First-principles data

Formula; Space group; Case; Theory; Remark; Result; experiment
WRuIr2O8; Cmm2; -; DFT-LDA; -; ΔHf -1.62 eV per atom; -
GePt7; Fm-3m; -; GFN1-xTB (tight binding); -; atomic volume 16.4 Å^3/atom; -
ClMgO6Tl; P312; -; r2SCAN meta-GGA; doubtful: two programs disagree under PBEsol; "volumetric mass density 6.102 g/cm³; average nearest-neighbour interatomic distance 1.789 angstrom; unit-cell edge length a 4.957 angstrom; mean distance d_avg of the 6 nearest atoms from the Cl site 1.688 angstrom"; -
Ag2BaS3SeSi; P1; -; SCAN; -; theoretical E_gap 1.14 eV; -
AgAsI6Li2; R-3; -; DFT (PBEsol); -; incompressibility 22 GPa; -
CuFe2O8Sr3; Pmmm; -; r²SCAN-L; -; theoretical E_gap 0.00 eV; -
SC16 AsGa; -; -; CAM-B3LYP; -; atomic volume 21.2 Å^3/atom; AsGa (F-43m): volume = 22.59 Å³/atom (diffraction)
Ga4LaRhSi2; P4/mmm; lattice fixed to that of LaRhAl4Si2; HSE06 hybrid DFT; -; "density of states N(E) averaged over approximately EF ± 0.2 eV 0.233 states/eV per atom; Hill-averaged shear modulus GH 36.02 GPa; modulus of elasticity (Hill average) 97.11 GPa; elastic stiffness coefficient c11 150.8 GPa; elastic stiffness coefficient c12 90.42 GPa; elastic stiffness coefficient c13 81.11 GPa"; -
ReSSe; P3m1; -; DFT-LDA; doubtful: it relaxed to a cell whose proportions differ from the given one's by over 8%; density of states N(E) averaged over approximately EF ± 0.2 eV 0.709 states/eV per atom; -
Nb4CoNi3Ge4; I-42m; -; DFT (PBEsol); -; density of states N(E) averaged over approximately EF ± 0.4 eV 0.724 states/eV per atom; -
ordered PbAgBiSe1.5S1.5; Pm; -; r2SCAN meta-GGA; -; atomic volume 26.4 Å^3/atom; -
AlNi3; I4/mmm; -; HSE03; -; "density of states N(E) averaged over approximately EF ± 0.2 eV 0.575 states/eV per atom; average Fermi velocity 3.641 10⁵ m/s; Hill-averaged shear modulus GH 68.42 GPa; modulus of elasticity (Hill average) 183.4 GPa; relative energy E_rel (reference: Pm-3m structure) 115.8 meV atom⁻¹; Poisson's ratio (Hill) 0.340"; "AlNi3 (L1_2, Pm-3m): shear modulus = 77.3 GPa; AlNi3 (Pm-3m): Young's modulus = 203.1 GPa (polycrystal, 298 K); AlNi3 (cubic L12, Pm-3m): Poisson's ratio = 0.305 (ceramic, 300 K)"
Fe2O5Sr3; Cmmm; -; r2SCAN meta-GGA; -; "unit-cell edge length a 4.004 angstrom; lattice parameter b 20.79 angstrom; unit cell dimension c 3.397 angstrom; volumetric mass density 5.339 g/cm³; average nearest-neighbour interatomic distance 2.150 angstrom"; -
CdInNaS4Zn; P1; P1 configuration, 60% heteroatomic pairs; DFT (PBEsol); doubtful: it relaxed to a cell whose proportions differ from the given one's by over 8%; energy per atom referenced to the Cm atomic arrangement 11.34 meV atom⁻¹; -
Mo4V5; P-3m1; -; DFT (PBEsol); -; "elastic stiffness coefficient c33 315.4 GPa; elastic stiffness coefficient c44 89.51 GPa; Poisson's ratio (Hill) 0.375; aggregate compressional wave velocity VP 6.143 km s⁻¹; transverse elastic wave velocity in the polycrystal 2.746 km s⁻¹; elastic Debye temperature θD 383.8 K"; -
CAsF5N2OSe2; P21/c; -; N12; -; theoretical E_gap 2.37 eV; -
AuNb3; P4/nmm; -; DFT (PBEsol); -; atomic volume 17.4 Å^3/atom; AuNb3 (Pm-3n): volume = 17.56 Å³/atom (diffraction)
Cr3IrN; Pm-3m; -; PET-OMat-S (machine-learned potential); without LO-TO splitting; top zone-centre optical mode 634 cm^-1; -
ordered Hf0.25Zr0.75Si2; P-1; -; PET-MAD-S 1.6 (machine-learned potential); -; "transverse elastic wave velocity in the polycrystal 4.071 km s⁻¹; elastic Debye temperature θD 524.7 K"; -
C3H6NSb; C2/c; at 4 GPa; r²SCAN+D3(BJ); without LO-TO splitting; top zone-centre optical mode 3215 cm^-1; -
V3B2; P4/mbm; -0.8% biaxial strain in the (001) plane; vdW-DF3-opt2; -; "density of states N(E) averaged over approximately EF ± 0.2 eV 0.350 states/eV per atom; elastic strain energy 2.295 meV atom⁻¹; average in-plane stress (tensile positive) -4.860 GPa"; -
Cu3V; Pm-3m; -; HSE06 hybrid DFT; -; net magnetization 0.98 μ_B/atom; -
CoCu2In2PtZr2; P-4m2; -; DFT (PBEsol); without LO-TO splitting; top zone-centre optical mode 216 cm^-1; -
AsIn3P2; P-4m2; P-4m2 configuration, 44% heteroatomic pairs; DFT (PBEsol); doubtful: the gap is so narrow that the bands may be inverted; CBM effective mass 0.02 m0; -
Nb; Im-3m; +3.6% shear strain between [110] and [001]; GFN1-xTB (tight binding); -; "elastic strain energy 2.669 meV atom⁻¹; stress in shear 1.400 GPa"; -
Cu2IrNi; C2/m; (100)-plane biaxial strain: -1%; HSE12s+SOC; -; "density of states N(E) averaged over approximately EF ± 0.2 eV 0.324 states/eV per atom; average Fermi velocity 5.674 10⁵ m/s"; -
Al8SiCN4S2; Amm2; -; HSE06 hybrid DFT; -; density of states N(E) averaged over approximately EF ± 0.4 eV 0.061 states/eV per atom; -
BaP2Ta; R-3m; -; r2SCAN meta-GGA; -; "volumetric mass density 7.045 g/cm³; average nearest-neighbour interatomic distance 2.718 angstrom; unit-cell edge length a 3.790 angstrom; unit cell dimension c 21.61 angstrom; mean distance d_avg of the 6 nearest atoms from the Ta site 2.583 angstrom"; -
ordered Mg0.5Zn0.5Ge0.5Si0.5As2; I-4; +1.2% [110] uniaxial strain; DFT (PBEsol); -; theoretical direct band gap 0.783 eV; -
Hf3O10Sr4; I4/mmm; -; r2SCAN meta-GGA; -; CBM effective mass 0.51 m0; -
AlIrTaTc; P42/mmc; -; HSE06 hybrid DFT; -; density of states N(E) averaged over approximately EF ± 0.2 eV 0.057 states/eV per atom; -
orthorhombic PdSi; -; -; HSE06 hybrid DFT; -; atomic volume 14.6 Å^3/atom; volume = 14.51 Å³/atom (diffraction)